Computed values

At the r2SCAN level, cubic perovskite CsCaCl3 (Pm-3m) shows a formation energy of -2.6 eV per atom.

At the HSE06 level, SnO2 (tin dioxide) (I4/m, No. 87) (fixed PbO2 cell) shows a theoretical band gap of 2.4 eV. Measurements on unstrained SnO2 (P42/mnm) find a band gap of 3.64 eV.

According to HSE06, NiCuTe (P4/nmm) (remark: without LO-TO splitting) has a highest zone-center phonon of 207 cm⁻¹.

At the HSE06+D3(BJ) level, AlBr2Cl (P1, No. 1) shows a formation energy of -1.5 eV per atom.

According to r²SCANh, SrZnO2 (strontium zinc oxide) (Cmcm, No. 63) has a theoretical band gap of 3.6 eV. In experiments on SrZnO2 (Pnma), the band gap is 3.95 eV (nanostructure, optical absorption edge).

At the r2SCAN level, Sr2Mn2OTe2F2 (I4/mmm) (-0.5% uniaxial strain along [110]) shows a largest spin moment on one atom of 4.141 μB, an energy relative to the unstrained cell of 0.156 meV/atom and a uniaxial stress, positive in tension of -0.493 GPa.

At the DD-RSH-CAM level, Ca4O3F2 (C2/m) shows a theoretical band gap of 8.0 eV.

According to SCAN, Ge2Os3Sc3Si (P-62m, No. 189) (remark: doubtful: it includes the strain energy of another functional's geometry) has a formation energy of -0.9 eV per atom.

At the r2SCAN level, Bi2Ni (C2/m, No. 12) (at a pressure of 1 GPa) shows a lowest optical phonon at the zone centre (negative if imaginary) of 53.85 cm⁻¹.

At the r2SCAN level, Mn3CuN (manganese copper nitride) (P-4m2, No. 115) shows a volume of 12 Å³ per atom.

At the DD-r²SCANH level, Ga4Al3PAs6 (R3m) (-3% uniaxial strain along [0001]) shows a theoretical smallest direct gap of 1.670 eV.

According to PET-OMat-S (machine-learned potential), MgPt2ScY (I-4m2, No. 119) ((001) in-plane biaxial strain of +1.5%) has a volume of 21 Å³ per atom.